Task: estimate the r2SCAN+D3(BJ) result for orthorhombic vanadium(III) oxide chloride (Pmmn) (ε_biax = +2.25% in the (001) plane).
Answer: length of lattice vector a 3.395 Å, unit-cell parameter b 3.824 Å, c 7.708 Å, density ρ 3.398 g/cm^3, mean nearest-neighbour distance 2.114 Å and shortest center-to-vertex distance in the V coordination polyhedron 1.981 Å
When VOCl (orthorhombic Pmmn, paramagnetic) is measured, a = 3.77, b = 3.297, c = 7.907 Å (150 K, neutron powder diffraction, on the paper's own axes). When unstrained VOCl (FeOCl type, Pmmn) is measured, the density is 3.44 g/cm³ (298 K, pycnometer).

Q: What does PBE give for a 2D form of Ge2 Se1 Te1?
A: The electron affinity χ is 3.5 eV.

Q: What does LDA give for tetragonal Ag2 Cl1 F1 (P4/mmm) (remark: doubtful)?
A: The second-order elastic constant C11 is 86.77 GPa, the second-order elastic constant C12 is 86.90 GPa, the second-order elastic constant C13 is 52.09 GPa, the second-order elastic constant C33 is 148.1 GPa and the second-order elastic constant C44 is -1.73 GPa.

Q: What does PBE+U give for monoclinic SrMn2F10 (strontium manganese fluoride) (Pc)?
A: The total magnetic moment per atom is 0.5 μB/atom.

Q: What does SCAN give for cubic CuAl3 intermetallic (Pm-3m) (remark: without LO-TO splitting)?
A: The highest optical phonon frequency at Γ is 326 1/cm.

Task: estimate the revTPSS result for Ni2Ge (P63/mmc).
Answer: near-Fermi-level density of states (DOS, window half-width ≈ 0.2 eV) 0.580 states/eV per atom

Q: What does MACE-MPA-0 (machine-learned potential) give for rhombohedral Fe4 Ge1 Si3 (R3) (ε_biax = +2% in the (0001) plane)?
A: The elastic strain energy is 9.898 meV atom⁻¹ and the average in-plane stress (tensile positive) is 6.723 GPa.

Q: What does PBE give for rhombohedral C1 Si1 Ta1 V1 (R3m) (ε_biax = -1.2% in the (0001) plane)?
A: The near-Fermi-level density of states (DOS, window half-width ≈ 0.2 eV) is 0.923 states/eV per atom, the average electron speed at the Fermi level is 3.341 10⁵ m/s, the elastic strain energy is 3.170 meV atom⁻¹ and the average in-plane stress (tensile positive) is -3.145 GPa.

Task: estimate the PBE result for tetragonal Pb2SnNbO6 (lead tin niobium oxide) (P4/mmm) (under 9 GPa).
Answer: cell volume per atom 13 Å^3/atom

Task: estimate the LDA result for aluminum.
Answer: bulk elastic modulus 84 GPa
In the lab, it shows a bulk modulus of 75.5 GPa (293 K, 99.99% purity).

Task: estimate the MACE-MPA-0 (machine-learned potential) result for trigonal AuInS2 (gold indium sulfide) (P3m1).
Answer: Voigt–Reuss–Hill shear modulus 4.20 GPa, aggregate Young's modulus Y (VRH) 12.06 GPa, second-order elastic constant C11 57.41 GPa, second-order elastic constant C12 53.55 GPa, second-order elastic constant C13 14.70 GPa and second-order elastic constant C33 35.18 GPa

Task: estimate the r2SCAN+D3(BJ) result for tetragonal lithium hydroxide (P4/nmm) (ε_biax = -2% in the (001) plane).
Answer: computed bandgap energy 5.2 eV

Task: estimate the PBEsol result for cubic MoRuSi (molybdenum ruthenium silicide) (F-43m).
Answer: cell volume per atom 16 Å^3/atom

Task: estimate the LDA result for tetragonal Ge2 Se3 Sn1 (I4/mmm).
Answer: enthalpy of formation -0.3 eV per atom

Task: estimate the PBE result for trigonal Ga2AlN3 (gallium aluminum nitride) (P3m1) (ε_biax = +0.5% in the (0001) plane).
Answer: length of lattice vector a 3.205 Å, c 15.48 Å, density ρ 5.027 g/cm^3, mean nearest-neighbour distance 1.941 Å, shortest center-to-vertex distance in the Ga coordination polyhedron 1.959 Å and maximum first-shell bond length around gallium 1.987 Å

Task: estimate the PBEsol result for tetragonal PtCo2Si3 (platinum cobalt silicide) (P4/mmm).
Answer: enthalpy of formation -0.4 eV per atom

Task: estimate the vdW-DF-C09 result for hexagonal TiCo intermetallic (P-6m2).
Answer: near-Fermi-level density of states (DOS, window half-width ≈ 0.2 eV) 1.335 states/eV per atom and average electron speed at the Fermi level 2.249 10⁵ m/s

Q: What does LDA give for hexagonal Al1 B5 N6 (P-6m2) (remark: doubtful: it includes the strain energy of another functional's geometry)?
A: The enthalpy of formation is -1.2 eV per atom.

Task: estimate the PBEsol result for trigonal Ge2 Si3 Sn1 (P3m1) (+3.6% biaxial strain in (0001), no Poisson relaxation).
Answer: lowest q = 0 optical phonon frequency ν_opt (minus sign if imaginary) 55.05 1/cm

Task: estimate the GW (G₀W₀@PBE) result for hexagonal diamond silicon.
Answer: computed smallest valence-to-conduction band gap at the same k-point 1.651 eV
Experimentally, Si (phase not stated) has a smallest direct gap of 3.4 eV (4.2 K, at the Γ point).

Task: estimate the PBE result for PdAuSn8 (C222).
Answer: enthalpy of formation -0.1 eV per atom

Q: What does PBE give for orthorhombic Zr11VO24 (zirconium vanadium oxide) (Pmm2)?
A: The cell volume per atom is 11 Å^3/atom.

Q: What does PBEsol give for palladium?
A: The bulk elastic modulus is 206 GPa.
As measured, it has a bulk modulus of 181 GPa (fcc, 298 K).

Task: estimate the PBE result for trigonal ScInAlN3 (scandium indium aluminum nitride) (P-3m1).
Answer: average electron effective mass 0.40 m_e